* ReS₂Se₂W in P6̄m2, +2.25% biaxial strain parallel to (0001), zero out-of-plane strain: r2SCAN+D3(BJ) mean distance to the closest neighbouring atom 2.471 Å, min. W–1NN distance 2.428 Å, longest W bond length in the first coordination shell 2.428 Å
* C₅Ge₃ in P4̄3m, at the lattice parameters of Si₃C₅: GGA-PBE (remark: without LO-TO splitting) highest optical phonon frequency at Γ 916 cm-1
* Te₃Zr₂ in R3̄, +1% [0001] uniaxial strain: MACE-MPA-0 (machine-learned potential) elastic strain energy 0.505 meV/atom, σ_uniaxial (tensile > 0) 0.566 GPa
* PtSi (platinum silicide) in F4̄3m: AM05 (remark: doubtful: it includes the strain energy of another functional's geometry) enthalpy of formation -0.34 eV/atom [experiment: PtSi (Pnma): formation enthalpy = -120 kJ/mol (298.15 K)]
* GeN₄Si₂ in Pm, -1.2% (100) biaxial strain: GGA-PBEsol harmonic mean of the directional hole effective masses 1.381 m_0
* 1T'-tantalum ditelluride in C2/m, uniaxial strain ∥ [100]: -4.5%, transverse dimensions constant: PBE+D3(BJ) calculated band gap 0.00 eV [experiment: unstrained TaTe2 (C2/m): band gap = 0 eV (metallic, no gap)]
* In₃O₆Sc in Cm: GGA-PBEsol (remark: doubtful: two programs disagree under PBEsol) harmonic mean of the directional hole effective masses 1.893 m_0
* Cd₂S₃SeZn₂ in P3m1: GGA-PBEsol bulk modulus K 64 GPa